Formula  Symmetry  Case  measured  Theory  Remark  Highest zone-center phonon [cm⁻¹]
indium tantalate  #65  -  InTaO4 (P2/c): highest zone-centre phonon = 829 cm⁻¹ (powder, Raman scattering)  r2SCAN  without LO-TO splitting  812
KPSSe2  #71  -  -  PET-OMAD-S (machine-learned potential)  without LO-TO splitting  506
Ga2CuNaO4  #187  -  -  PBEsol  without LO-TO splitting  719
GeHfO3  #11  -  -  r2SCAN  without LO-TO splitting  682
AlGa3N2P2  P3m1  on the lattice of AlGa3N2As2  -  HSE06  doubtful: differences from other cells or methods may come from unequal k-meshes, smearings or other settings; without LO-TO splitting  624
ordered AgGaSe0.5S0.5Te  #5  +1% (001) biaxial strain  -  PBEsol  without LO-TO splitting  307
Nb2B  #166  -  -  r2SCAN  without LO-TO splitting  871
stannite CdCu2GeTe4  -  at p = 0.5 GPa  -  r2SCAN  without LO-TO splitting  225
Cd2Tl3Cl7  #139  -  -  optB88-vdW  without LO-TO splitting  253
molybdenum diselenide  #166  -  MoSe2 (bilayer, P63/mmc): highest zone-centre phonon = 354 cm⁻¹ (few layers, 2 layers, 4 K, near-resonant Raman)  GFN1-xTB (tight binding)  doubtful: it relaxed to a cell whose proportions differ from the given one's by over 8%; without LO-TO splitting  258
Ag2BaSi2  #139  -  -  HSE06  without LO-TO splitting  378
NiSrSi  #129  -  -  HSE06  without LO-TO splitting  352
PdLaO4  #2  -  -  HSE06  doubtful: the run may have ended in a false, metastable or unconverged electronic or spin state; without LO-TO splitting  1120
ordered Nb0.5Ta0.5Mo2  #65  [100]–[001] shear strain: +4.5%  -  PBEsol  without LO-TO splitting  268
Cu2PtTi  #123  -  -  PBEsol  without LO-TO splitting  245
SnCu2Cl6  #148  -  -  rVV10  without LO-TO splitting  268
PtSnTiSe6  #149  at p = 6 GPa  -  rVV10  without LO-TO splitting  233
ZrRb2Br6  #225  -  -  r2SCAN  without LO-TO splitting  227
YPd2Al  P63/mmc  -  -  r2SCAN  without LO-TO splitting  286
CuAlRu2  #166  -  -  PET-OMat-S (machine-learned potential)  without LO-TO splitting  363
GeTe2  P-3m1  -  -  rVV10  without LO-TO splitting  141
HfFe4Pd  F-43m  -  -  PBEsol  without LO-TO splitting  373
Hg3BeS4  #121  -1% (001) biaxial strain  -  PET-OMAD-S (machine-learned potential)  without LO-TO splitting  511
Cd4HgS5  I-4m2  -  -  LDA  without LO-TO splitting  307
L10 PtV  -  +1% (001) biaxial strain  -  PET-OMat-S (machine-learned potential)  without LO-TO splitting  209
Sn2RbCsO3  #166  -0.8% (10-10) biaxial strain  -  HSE06  without LO-TO splitting  701
CaBi2HfO6  R3  -3.6% biaxial strain in the (0001) plane, other dimensions held  -  PBEsol  without LO-TO splitting  694
Bi6In3CaSr2  #12  [001]–[010] shear strain: +3%  -  r2SCAN  without LO-TO splitting  153
Al2In2NP3  #38  -  -  PET-OMAD-S (machine-learned potential)  without LO-TO splitting  586
Cs4H4TeS3  #8  at the lattice parameters of Rb4H4TeS3  -  PBEsol  without LO-TO splitting  3966
ordered Cd0.8Hg0.2Se0.2Te0.8  #82  -1.2% axial strain in the [110] direction  -  PET-MAD-S 1.6 (machine-learned potential)  without LO-TO splitting  166
In2PdY3  #164  -  -  HSE06  without LO-TO splitting  177